DFT results

| Compound | Symmetry | System | experiment | Theory | Result |
|---|---|---|---|---|---|
| Sr2InOsO6 | P21/c | - | - | HSE06 | magnetic moment 0.00 μB/atom |
| Ca8Y | I4/mmm | (110) surface | - | r²SCAN | surface energy 0.47 J/m2 |
| Y₃Ag (010) surface | Pnma | - | - | r²SCAN | surface energy 1.17 J/m2 |
| Zr₅Rh (112) surface | Cmcm | - | - | r²SCAN | surface energy 1.77 J/m2 |
| LiCl·H₂O | Cmcm | - | - | r²SCAN+rVV10 | magnetic moment 0.00 μB/atom |
| FeRh₆B₃ | Cm | - | FeRh6B3 (alloy, P63mc): saturation moment per atom 0.36 μB (magnetisation measurement) | r²SCAN | magnetic moment 0.49 μB/atom |
| Co₅SiB₂ (001) surface | I4/mcm | - | - | r²SCAN | work function 4.81 eV |
| Sm2Ru5Ga9 | I4/mmm | (114) surface | - | r²SCAN | surface energy 1.57 J/m2 |
| Zr₃NbC₄ | R-3m | - | - | r²SCAN, Reuss's bound at 300 K | Reuss bulk modulus at 300 K by r2SCAN 242.2 GPa |
| BaIn₆ (100) surface | P4/nbm | - | - | r²SCAN | surface energy 0.52 J/m2 |
| Sr4IrO6 | R-3c | - | - | HSE06 | bulk modulus in HSE06 104 GPa; shear modulus in HSE06 48 GPa; Young's modulus in HSE06 125 GPa |
| TaAu₂ | P6/mmm | - | - | r²SCAN | magnetic moment 0.00 μB/atom |
| Ba₃Ga₄ | Immm | - | - | r²SCAN | shear modulus 14 GPa; Young's modulus 36 GPa |
| Sc₂Fe | I4/mmm | - | - | r²SCAN | density 4.34 g/cm³; energy above competing phases 110 meV/atom; cohesive energy 4.21 eV/atom; states at Fermi level 0.28 per eV per atom |
| InAlTe₃ | Cm | - | - | r²SCAN+rVV10 | volume 33.9 Å³/atom |
| Cu₂MgSiTeSe₃ | Cm | - | - | r²SCAN | bulk modulus 62 GPa |